| formula | symmetry | system | measured | method | theoretical smallest direct gap [eV] |
|---|---|---|---|---|---|
| In$_2$GaAlAs$_4$ | Cm | - | - | GW (G0W0 from PBE) | 0.960 |
| rock-salt rubidium bromide | - | - | band gap 7.51 eV (NaCl structure) | HSE06@PBE | 5.468 |
| ScBN$_2$ | P3m1 | - | - | HSE06 | 3.183 |
| cubic perovskite lead metastannate | - | - | PbSnO3 (Fd-3m): band gap 2.8 eV (powder, UV-vis diffuse reflectance) | GW (G0W0 from PBE) | 3.773 |
| 2H-aluminum nitride | - | under uniaxial strain of +0.8% in the [0001] direction | unstrained AlN (P63mc): band gap 6.28 eV | LDA | 4.383 |
| SnCO4 | I-4 | +1.2% biaxial strain in the (001) plane | - | GW (G0W0 from PBE) | 5.168 |
| ordered InSe$_{0.5}$S$_{0.5}$ | - | atomically thin sheet, uniaxial strain of +1% in the sheet plane, transverse to the shortest primitive vector | - | LDA | 1.700 |
| MgCd$_5$S$_3$Se$_3$ | Pm | - | - | HSEsol | 1.930 |